Calculated properties

tetragonal ScCsF₄ [I-4m2], (100) facet, 16.2 Å thick by PBEsol -> computed smallest direct gap 5.758 eV
monoclinic VHfSe₄ [C2/m], nanosheet, 2-layer slab by rev-vdW-DF2 -> computed E_gap 0.00 eV
rhombohedral GaAl₃Ag₄O₈ [R-3m] by LAK (remark: doubtful: it includes the strain energy of another functional's geometry) -> mixing energy relative to AgGaO₂ and AgAlO₂ in the R-3m structure 5.886 meV per atom
tetragonal CoMnLi₂As₂ [P-4m2] by PBE (remark: doubtful) -> average DOS within approximately ±0.2 eV of the Fermi level 0.599 states/eV per atom, electron spin polarization in an energy window around EF -10.71 %, maximum spin magnetic moment on a single atom 2.386 μ_B
monoclinic Ta₂ScLuO₈ [P2], Ir_Ta defect (site 1 of 2), 1 in every 4 substituted by r2SCAN -> M_tot per cell 2 μ_B, maximum spin magnetic moment on a single atom 1.148 μ_B
monoclinic Ti₂SiGe [C2/m], (010) facet, 5.5 Å thick by LDA -> vacuum work function 4.07 eV
monoclinic V₂TiHfSi₈ [Cm] by PBE -> enthalpy of formation -0.40 eV per atom
orthorhombic ZrAs₂ [Pnma], (010) facet, 3.6 Å thick by LDA -> nearest-neighbor distance averaged over all atoms 2.525 Å, distance between the top and bottom atomic planes of the slab 2.321 Å, shortest interatomic distance d_min 2.459 Å
WMo4 [C2/m], Ta substituting for Mo (next to 6 Mo and 2 W), 3.57% Ta by r2SCAN -> unit-cell parameter a 13.01 Å, lattice constant b 4.469 Å, length of lattice vector c 2.736 Å, mean dopant–neighbour distance over the 8 closest atoms 2.756 Å, volume change per atom 0.351 %
trigonal Cs₃Sb₂Br₉ [P-3m1], Sn_Sb defect, 1 in every 4 substituted by PBE+D3(BJ) (remark: doubtful: the moment doesn't fit the electron count, so bands are partly filled on this k-mesh) -> M_tot per cell 0.779 μ_B, maximum spin magnetic moment on a single atom 0.189 μ_B
ZrGa2-type Al₂Ti, (010) facet, 18.1 Å thick by EAM (force field) -> surface formation energy 1.09 J/m^2
orthorhombic RuTiO₄ [Cmmm], In_Ti defect, 1 in every 4 substituted by PBEsol (remark: doubtful) -> substitutional energy 4.96 eV
HfZr2Ti3N6 [C2/m] by PET-OMAD-S (machine-learned potential) (remark: without LO-TO splitting) -> ω_max(Γ) 638 cm-1
Bi2InSbTe6, neutral Sb-on-Te antisite (next to 1 Bi and 2 In) in a sheet, 20-atom cell by PBE -> M_tot per cell 1 μ_B, maximum spin magnetic moment on a single atom 0.150 μ_B
cubic TiZrBa₂O₆ [Fm-3m], V_Zr⁰ defect, supercell of 40 atoms by r2SCAN -> mean radial displacement of the defect's first coordination shell (positive outward) 0.116 Å, maximum atomic displacement in the host lattice 0.117 Å
B3 MgSe, (110) facet, 16.8 Å thick by LDA (remark: doubtful: it includes the strain energy of another functional's geometry) -> surface formation energy 0.57 J/m^2
MgO, (110)-oriented film, t ≈ 8 Å, outermost Mg atoms replaced with Cd by HSE06@PBE -> computed smallest direct gap 2.416 eV
monoclinic MoW₃TeSe₇ [Pm] by PBE+D3(BJ) -> cell volume per atom 20.9 Å^3/atom
orthorhombic NbTaAsP [Imm2] by PET-OMAD-S (machine-learned potential) -> enthalpy of formation -0.86 eV per atom
SnSiGe2 [Fmm2] by PBE -> density 5.823 g/cc, nearest-neighbor distance averaged over all atoms 2.639 Å, mean interatomic distance between tin and its 6 nearest neighbouring atoms 2.926 Å, mean interatomic distance between silicon and its 6 nearest neighbouring atoms 2.812 Å
rhombohedral Al₃In₂Sb₅ [R3m] by LDA (remark: doubtful: it includes the strain energy of another functional's geometry) -> enthalpy of formation -0.14 eV per atom
cubic AlFeCo₂ [Fm-3m], V_Al⁰ defect, supercell of 32 atoms by PBEsol (remark: doubtful: the average over energy may be far from the value at the Fermi level itself, and can even change the other way) -> electron spin polarization in an energy window around EF -4.61 %
rhombohedral MgSiO₃ [R3c] by SevenNet-l3i5+D3(BJ) (machine-learned potential) -> elastic modulus C44 115.8 GPa, ν_VRH 0.265, longitudinal sound speed in the polycrystalline material 9.929 km s⁻¹, polycrystalline transverse sound velocity 5.612 km s⁻¹, Debye temperature from elastic constants 913.0 K; vs expt.: MgSiO3 (Pnma): transverse speed of sound 6.56 km/s (isotropic average of Brillouin elastic constants); MgSiO3 (enstatite, Pbca): Debye temperature 731 K (298 K, from elastic constants, from room-temperature elastic moduli); MgSiO3 (orthorhombic): Poisson's ratio 0.216 (single crystal, 298 K, Hill average from single-crystal elastic constants, Brillouin scattering), longitudinal speed of sound 8.078 km/s (single crystal, 298 K, Hill average from single-crystal elastic constants, Brillouin scattering)
trigonal VTiZrN₃ [P3m1] by r2SCAN -> elastic modulus C33 477.1 GPa, elastic modulus C44 202.2 GPa, ν_VRH 0.252, longitudinal sound speed in the polycrystalline material 8.911 km s⁻¹, polycrystalline transverse sound velocity 5.131 km s⁻¹, Debye temperature from elastic constants 786.2 K
ferroelectric NbLiO₃ [R3c] by PW91 -> computed E_gap 3.31 eV; vs expt.: band gap 4.0 eV (trigonal)
orthorhombic BiGaNi₂ [Pmn2₁] by PBE -> cell volume per atom 16.3 Å^3/atom
Hf2Cd [I4/mmm], (001) surface, 13.7 Å film by PBE -> nearest-neighbor distance averaged over all atoms 3.075 Å, distance between the top and bottom atomic planes of the slab 11.15 Å, shortest interatomic distance d_min 3.050 Å
rutile GeO₂, (110) facet, 6.3 Å thick by SevenNet-l3i5+D3(BJ) (machine-learned potential) -> surface formation energy 0.99 J/m^2
rhombohedral Rh₂S₃ [R-3c], (0001) facet, 10.6 Å thick by LAK -> EA 4.81 eV
Sr2CN2Cl2 [C2/m], (100) surface, 9.5 Å film by HSE06@PBE -> computed smallest direct gap 4.512 eV
monoclinic SnHfS₂Te₂ [Pm], nanosheet, 1-layer by PBE+D3(BJ) -> cleavage energy Ecl 0.34 J/m^2
Pd6SiGe2 [P-6] by MACE-MPA-0 (machine-learned potential) -> cell volume per atom 15.2 Å^3/atom